Task: estimate the DFT-LDA result for Ge5P6Pb (#8) (remark: doubtful: it includes the strain energy of another functional's geometry).
Answer: E_f 0.11 eV atom⁻¹

Q: What does HSE give for BiNaSTe (#160)?
A: The calculated smallest direct gap is 2.087 eV.

Task: estimate the GGA-PBEsol result for Ba2CN2Br2 (C2/m).
Answer: calculated band gap E_g 3.89 eV

Task: estimate the PET-MAD-S 1.6 (machine-learned potential) result for ordered Mg0.5Hg0.5S (#12) (remark: without LO-TO splitting).
Answer: highest optical phonon frequency at Γ 377 cm⁻¹

Task: estimate the PET-MAD-S 1.6 (machine-learned potential) result for AgBaLa2 (#99).
Answer: bulk modulus K 24 GPa

Task: estimate the GGA-PBEsol result for Ga2Al4InP7 (Cm).
Answer: cell volume per atom 21.0 Å^3/atom

Q: What does r²SCAN give for HfMn2Cu2Zn (Imm2)?
A: The average bond length from Mn to its 6 closest atoms is 2.379 Å.

Task: estimate the r²SCAN+D4 result for ordered AlP0.6Sb0.4 (#119).
Answer: cell volume per atom 23.6 Å^3/atom

Q: What does r²SCAN give for O6Ra2SnZr (#225)?
A: The lattice parameter a is 8.419 Å, the density is 8.436 g/cm3, the average nearest-neighbour interatomic distance is 2.273 Å, the shortest Ra–neighbor distance in the first coordination shell is 2.977 Å and the longest center-to-vertex distance in the Ra coordination polyhedron is 2.977 Å.

Q: What does HSE give for La2ScInO6 (R-3) (on the lattice of La2AlInO6) (remark: without LO-TO splitting)?
A: The highest optical phonon frequency at Γ is 789 cm⁻¹.

Q: What does r²SCAN give for AuSr2 (#164)?
A: The cell volume per atom is 42.3 Å^3/atom.

Q: What does r²SCAN+rVV10 give for nickel cyanamide (#166)?
A: The cell volume per atom is 9.7 Å^3/atom.
As measured, NiCN2 (P63/mmc) has a volume of 9.98 Å³/atom (293 K, diffraction).

Q: What does SG4 give for ordered In0.25Ga0.75Sb0.5As0.5 (#6)?
A: The E_f is -0.10 eV atom⁻¹.

Task: estimate the GGA-PBEsol result for ordered Cd0.5Zn0.5S0.75Se0.25 (#160) (remark: doubtful).
Answer: static dielectric constant 10.0

Task: estimate the PET-OMAD-S (machine-learned potential) result for OSc3Sn (#221).
Answer: G_H 46.76 GPa, VRH Young's modulus 121.6 GPa, second-order elastic constant C11 155.6 GPa, second-order elastic constant C12 74.40 GPa, second-order elastic constant C44 51.40 GPa and ν_H 0.300

Q: What does GGA-PBEsol give for ordered Sn0.6Si0.3Ge0.1 (#160)?
A: The highest Γ-point phonon frequency of the simulation cell is 353.6 cm⁻¹ and the mixing energy relative to Sn3Ge2 and Sn3Si2 in the R3m structure is 5.589 meV atom⁻¹.

Q: What does HLE16 give for AuBa2O6Y (#225) (remark: doubtful)?
A: The hole eff. mass (directional harmonic avg.) is 1.869 m_0.

Q: What does PET-OMAD-S (machine-learned potential) give for InLuSe2 (#8)?
A: The E_f is -1.12 eV atom⁻¹.

Q: What does DFT-LDA give for Nb6PtSn (Pm-3)?
A: The electronic DOS in a window of about ±0.2 eV centered on the Fermi energy is 1.416 states/eV per atom.

Q: What does LDA (VWN) give for MgAl5 (P-62m) (remark: doubtful)?
A: The electronic DOS in a window of about ±0.2 eV centered on the Fermi energy is 0.422 states/eV per atom.

Task: estimate the GGA-PBEsol result for MoTaW6 (#123).
Answer: G_H 145.8 GPa, VRH Young's modulus 377.2 GPa, second-order elastic constant C11 494.6 GPa, second-order elastic constant C12 227.6 GPa, second-order elastic constant C13 191.8 GPa and second-order elastic constant C33 531.7 GPa

Q: What does r²SCAN+SOC give for Co2MgTa (#123)?
A: The net magnetic moment μ is 0.33 μB per atom.

Task: estimate the CHGNet 0.3.0 (machine-learned potential) result for BaSrCa2O2Te2 (P3m1) (+1.2% biaxial strain in the (0001) plane).
Answer: strain energy 1.362 meV atom⁻¹ and average in-plane stress (tensile positive) 0.599 GPa

Task: estimate the HSE result for CoNi2Pd (#166) (remark: doubtful: the cells may be in different spin or electronic states, so their differences needn't come from the stated change).
Answer: electronic DOS in a window of about ±0.2 eV centered on the Fermi energy 0.346 states/eV per atom, DOS spin polarization near E_F -30.65 % and highest spin moment of any atom 2.039 Bohr magnetons